MACE-MPA-0 (machine-learned potential) run on (100) orthorhombic VLiCs2S4 surface [No. 70], t_film = 7.3 Å finished: surface energy γ = 0.66 J/m²
AM05 run on (101) tetragonal CoMo surface [No. 123], t_film = 4.3 Å finished: work function φ = 4.59 eV
r2SCAN meta-GGA run on (0001) alpha-quartz GeO2 surface, t_film = 9.6 Å finished: electron affinity (EA) = 4.80 eV
rev-vdW-DF2 run on rhombohedral TiTe2 [No. 160], two-dimensional (2D) nanosheet, 2L finished: mean distance to the closest neighbouring atom = 2.792 Å, z_max − z_min of the atomic positions = 10.42 Å, average spacing between neighboring layers = 6.848 Å
PET-OMat-S (machine-learned potential) run on (010) orthorhombic AlGaInP3 surface [No. 44], t_film = 7.9 Å finished: surface energy γ = 0.72 J/m²
DFT (PBE) run on CoTe2, (010) film, about 9 Å thick, with Se for the outermost Te finished: density of electronic states g(E) within roughly 0.2 eV on either side of the Fermi level = 0.762 states/eV per atom, spin polarisation of the electronic states near the Fermi level = -7.25 %, maximum local spin moment = 0.583 μB
r2SCAN meta-GGA run on tetragonal Pd2LaSb2 [No. 129], Ca dopant on a La site (CaLa), site fraction 1/6 finished: density of electronic states g(E) within roughly 0.4 eV on either side of the Fermi level = 0.369 states/eV per atom
HSE06 hybrid DFT run on (110) zinc-blende CdSe surface [No. 216], t_film = 12.9 Å finished: calculated minimum direct band gap = 2.103 eV [experiment: bulk CdSe (zincblende, F-43m): band gap = 1.7 eV (300 K)]
MACE-MPA-0 (machine-learned potential) run on (11-20) trigonal NiCoRu surface [No. 156], t_film = 3.9 Å finished: surface energy γ = 2.40 J/m²
DFT-LDA run on (001) tetragonal BiGa surface [No. 129], t_film = 4.7 Å finished: work function φ = 4.95 eV
DFT (PBE) run on WMoS2Te2 [P-6m2], neutral W vacancy, 24-atom cell (remark: doubtful: the moment doesn't fit the electron count, so bands are partly filled on this k-mesh) finished: total spin magnetic moment of the cell = 1.191 μB, maximum local spin moment = 0.143 μB
rigid-ion Morse (force field) run on monoclinic Sn3SiO8 [No. 12] finished: Voigt–Reuss–Hill shear modulus = 119.8 GPa, VRH Young's modulus = 306.7 GPa
HSE06@PBE run on alpha-PbF2 [Pnma], (001) surface, 15.3 Å film finished: electron affinity (EA) = 1.68 eV
r2SCAN meta-GGA run on CuCrO2 [C2/m] finished: maximum local spin moment = 2.808 μB [experiment: CuCrO2 (R-3m): ordered moment = 2.8 μB (for Cr, give or take 0.2, the largest moment of an elliptical helix, at 5 K, by neutron diffraction, on a single crystal)]
MACE-MPA-0 (machine-learned potential) run on (100) monoclinic Ga2AlLi3O6 surface [No. 12], t_film = 4.2 Å finished: surface energy γ = 1.93 J/m²
DFT (PBEsol) run on L10 ZnPd, neutral H interstitial (H(i)), in the zinc-rich limit, using a cell of 32 atoms finished: formation energy E_f = 0.69 eV
DFT (PBE) run on monoclinic Ir2NbHfO8 [No. 12] finished: a-axis lattice constant = 9.372 Å, b lattice parameter = 6.395 Å, unit-cell parameter c = 4.687 Å, angle between the a and c axes of the conventional cell = 90.06 °
PBE+D3 run on laitakarite (Bi4Se3) [No. 166], Sb dopant on a Bi site (SbBi) (next to 6 Se), site fraction 1/16 finished: calculated ε(lowest unoccupied) − ε(highest occupied) = 0.123 eV
r2SCAN meta-GGA run on tetragonal Pt8Ti [No. 139] finished: density of electronic states g(E) within roughly 0.4 eV on either side of the Fermi level = 0.780 states/eV per atom
DFT (PBEsol) run on Bi2SeS2 [Pnma] finished: formation energy = -0.39 eV atom⁻¹
DFT (PBE) run on trigonal Ti2ZrN3 [No. 164], Fe dopant on a Ti site (FeTi), site fraction 1/8 finished: substitutional energy = 3.83 eV
r2SCAN meta-GGA run on trigonal MoWN2 [No. 156] finished: density of electronic states g(E) within roughly 0.4 eV on either side of the Fermi level = 0.358 states/eV per atom
PET-OMAD-S (machine-learned potential) run on monoclinic AlGaIn2SbAs3 [No. 8] finished: bulk modulus = 54 GPa
DFT-LDA run on (110) tetragonal VTiN2 surface [No. 123], t_film = 6.2 Å finished: magnetic moment per atom = 0.12 μB/atom
r2SCAN meta-GGA run on TaNb2N3 [P-6m2], neutral Nb-on-Ta antisite, 24-atom cell, from the pure elements (remark: doubtful: it includes the strain energy of another functional's geometry) finished: formation energy E_f = -0.06 eV
DFT (PBEsol) run on Y2Sc4InGaN8 [Pm] finished: cell volume per atom = 11.9 A^3/atom
rev-vdW-DF2 run on tetragonal ZnPb2O3 [No. 99], Ag dopant on a Zn site (AgZn) (site 1 of 2), site fraction 1/4 (remark: doubtful) finished: total spin magnetic moment of the cell = 0.375 μB, maximum local spin moment = 0.138 μB
PBE+D3 run on B2 AuMg [Pm-3m] finished: density of electronic states g(E) within roughly 0.2 eV on either side of the Fermi level = 0.254 states/eV per atom, average band velocity magnitude at EF = 14.05 10⁵ m/s
DFT (PBEsol) run on monoclinic Ga2In5P7 [No. 8], neutral Ga-on-P antisite (GaP) (site 2 of 4), 28-atom simulation cell, with respect to the elemental phases finished: formation energy E_f = 2.02 eV
r2SCAN+D3(BJ) run on hexagonal VMoS4 [No. 187], Al dopant on a vanadium site (Al(V)), site fraction 1/4 finished: a-axis lattice constant = 3.194 Å, unit-cell parameter c = 12.06 Å, average distance from the dopant site to its 6 nearest neighbors = 2.395 Å, relative change in mean atomic volume = 0.660 %
DFT-LDA run on Zr2SSe2Te [Pm], sheet, 2 layers (remark: doubtful) finished: work function φ = 5.34 eV
revTPSS run on (11-20) rhombohedral Al4PAs2Sb surface [No. 160], t_film = 8.2 Å (remark: doubtful: it includes the strain energy of another functional's geometry) finished: surface energy γ = 0.64 J/m²